In the lab, ZrCr2 (Fd-3m) shows a volume of 15.65 Å³/atom (diffraction). revTPSS predicts that C15 ZrCr2 (Fd-3m, cubic) has a volume of 14.8 Å^3/atom.
As measured, Ni (Fm-3m) has a = 3.52 Å. r²SCAN0 gives face-centered cubic Ni a lattice parameter a of 3.632 angstrom.
r²SCAN-L predicts that TlHgCl3 (Pnma) has a volume of 28.5 Å^3/atom.
PBE0 gives tetragonal LiBa4Ga5Se12 (P-421c, tetragonal) a theoretical Eg of 3.54 eV.
r²SCAN+D4 gives orthorhombic Pb2(VO)3(SeO3)5 (Pnma, orthorhombic) a theoretical Eg^dir of 1.81 eV.
When CoTiO3 (R-3) is measured, the formation enthalpy is -1208 kJ/mol (298 K, Kubaschewski's thermochemical tables). revPBE gives ilmenite CoTiO3 an E_f of -1.95 eV atom⁻¹.
HSE predicts that tetragonal CdSiP2 (I-42d, tetragonal) has an elastic modulus C33 of 111 GPa, an elastic modulus C44 of 58.2 GPa and an elastic modulus C66 of 55.0 GPa.
In the lab, Na2SO4 (Fddd) shows a refractive index of 1.484 (orthorhombic) and a size of the birefringence of 0.013 (thenardite). r²SCAN gives thenardite (Na2SO4) (using the r2SCAN-rVV10 relaxed structure) (remark: of the electrons alone, at long wavelengths) a refractive index n of 1.49 and a double refraction of 0.0147.